{"compound": "Cu2HfO5", "space_group": "P2_1/m", "method": "r²SCAN", "formation energy [eV per atom]": -1.75}
{"compound": "Y4MnN5", "space_group": "C2/m", "method": "r²SCAN", "computed least direct gap [eV]": 0.42}
{"compound": "LuPd2", "space_group": "P6_422", "method": "r²SCAN", "density [g/cm³]": 12.03, "cohesive energy [eV/atom]": 5.07, "states at Fermi level [per eV per atom]": 0.332}
{"compound": "CuScO", "space_group": "P-1", "method": "r²SCAN", "formation energy [eV per atom]": -2.15}
{"compound": "LaCuZrN2", "space_group": "P3m1", "method": "r²SCAN", "net magnetic moment [μB per atom]": 0.00}
{"compound": "CsEuScF7", "space_group": "Cmcm", "method": "the Hubbard-I limit (on PBEsol, with multiplets scaled to measurement)", "charge-transfer energy from the filled bands to the 4f shell [eV]": 4.75, "valence of the lanthanide in the Hubbard-I limit": 3}
{"compound": "VW4Si3", "space_group": "I4/mcm", "method": "r²SCAN", "bulk modulus [GPa]": 277}
{"compound": "Cu2TaO4", "space_group": "P-1", "method": "r²SCAN+rVV10", "volume [Å³ per atom]": 13.0}
{"compound": "Ba3Nb2O8", "space_group": "C2/c", "method": "r²SCAN", "net magnetic moment [μB per atom]": 0.00}
{"compound": "LaYRhAl4Si2", "space_group": "I4mm", "method": "a learned potential, on a structure that the potential relaxed and DFT didn't", "volume by a learned potential, on a structure that it relaxed and DFT didn't [Å³ per atom]": 19.28, "formation energy by a learned potential, on a structure that it relaxed and DFT didn't [eV per atom]": -0.746, "energy above rivals by a learned potential, on a structure that it relaxed and DFT didn't [meV per atom]": 31}
{"compound": "FeP3N6", "space_group": "P6_3mc", "method": "r²SCAN+rVV10", "computed band gap [eV]": 1.24}
{"compound": "SrAu4S3", "space_group": "P2_1/m", "method": "r²SCAN", "density [g/cm³]": 8.40, "energy above competing phases [meV/atom]": 18, "cohesive energy [eV/atom]": 3.73}
{"compound": "CoBO3", "space_group": "R-3c", "method": "r²SCAN", "density [g/cm³]": 5.01, "energy above competing phases [meV/atom]": 42, "cohesive energy [eV/atom]": 5.78}
{"compound": "Cs2Au2Sn", "space_group": "I41/amd", "system": "(103) surface", "method": "r²SCAN", "remark": "perhaps lowered by a distortion", "surface energy [J/m²]": 0.25}
{"compound": "Co3TiS5", "space_group": "P-3m1", "method": "r²SCAN+rVV10", "formation energy [eV per atom]": -0.83}
{"compound": "In3AsS6", "space_group": "C2/m", "method": "r²SCAN+rVV10", "net magnetic moment [μB per atom]": 0.00}
{"compound": "LiGaO2", "space_group": "I-42d", "method": "r²SCAN+rVV10", "net magnetic moment [μB per atom]": 0.00}
{"compound": "Sn4As2Se", "space_group": "R-3m", "method": "r²SCAN+rVV10", "density [g/cm³]": 6.50, "energy above competing phases [meV/atom]": 29, "cohesive energy [eV/atom]": 3.41, "states at Fermi level [per eV per atom]": 0.21}
{"compound": "Cs2Ag2SiF12", "space_group": "C2/m", "method": "r²SCAN", "computed band gap [eV]": 1.97}
{"compound": "Li4CaSeI4", "space_group": "P3m1", "method": "AFQMC on cohesion (against r²SCAN)", "correction by AFQMC to the cohesive energy [eV per atom]": 0.10}
{"compound": "NaAg2Cu2Fe5Se10", "space_group": "P222", "method": "HSE", "computed band gap [eV]": 1.64}
{"compound": "Ti2MoFe6(10-10) slab", "space_group": "P-3m1", "method": "r²SCAN", "work function [eV]": 3.88}
{"compound": "PaFe2Al", "space_group": "Fm-3m", "method": "r²SCAN", "bulk modulus [GPa]": 123}
{"compound": "TaOs3", "space_group": "Pm-3m", "method": "r²SCAN", "formation energy [eV per atom]": -0.15}
{"compound": "FeAlVO5", "space_group": "C2/c", "method": "r²SCAN+U", "lead of the best altermagnetic order over the best other [meV per magnetic atom]": -2.3}
{"compound": "LiGa2VN4", "space_group": "Pmn21", "method": "r²SCAN", "density [g/cm³]": 4.69, "cohesive energy [eV/atom]": 4.68}
{"compound": "Nb2MnAl5", "space_group": "P-4m2", "method": "r²SCAN", "bulk modulus [GPa]": 129}
{"compound": "Cu2ZrO5", "space_group": "P-1", "method": "r²SCAN", "computed band gap [eV]": 0.46}
{"compound": "Pb5HfO8", "space_group": "P2/m", "method": "HSE", "computed least direct gap [eV]": 2.65}
{"compound": "HgCd2BeTe4", "space_group": "Cmc2_1", "method": "r²SCAN+rVV10", "density [g/cm³]": 6.31, "cohesive energy [eV/atom]": 2.55}
{"compound": "Zr2VB2", "space_group": "P4/mbm", "method": "r²SCAN", "density [g/cm³]": 6.15, "energy above competing phases [meV/atom]": 52, "cohesive energy [eV/atom]": 6.32, "states at Fermi level [per eV per atom]": 0.28}
{"compound": "PtAu2ZrO5", "space_group": "Pm", "method": "r²SCAN", "formation energy [eV per atom]": -1.31}